Computed values

sodium tin phosphide NaSnP (#186) / HSE06@PBE / calculated lowest direct band-gap energy E_dir 1.898 eV
titanium aluminum nitride Ti3AlN4 (#221) / DFT (PBEsol) / calculated bandgap energy 0.00 eV
hafnium zirconium sulfide Hf3ZrS8 (#12), +1.6% strain along [001], no Poisson relaxation / r²SCAN+rVV10 / calculated bandgap energy 1.09 eV
NbRu intermetallic (#123), pressurized to 6 GPa / PET-OMat-S (machine-learned potential) / cell volume per atom 15.7 A^3/atom; vs observed: NbRu (P4/mmm) at ambient pressure: volume = 15.88 Å³/atom (diffraction)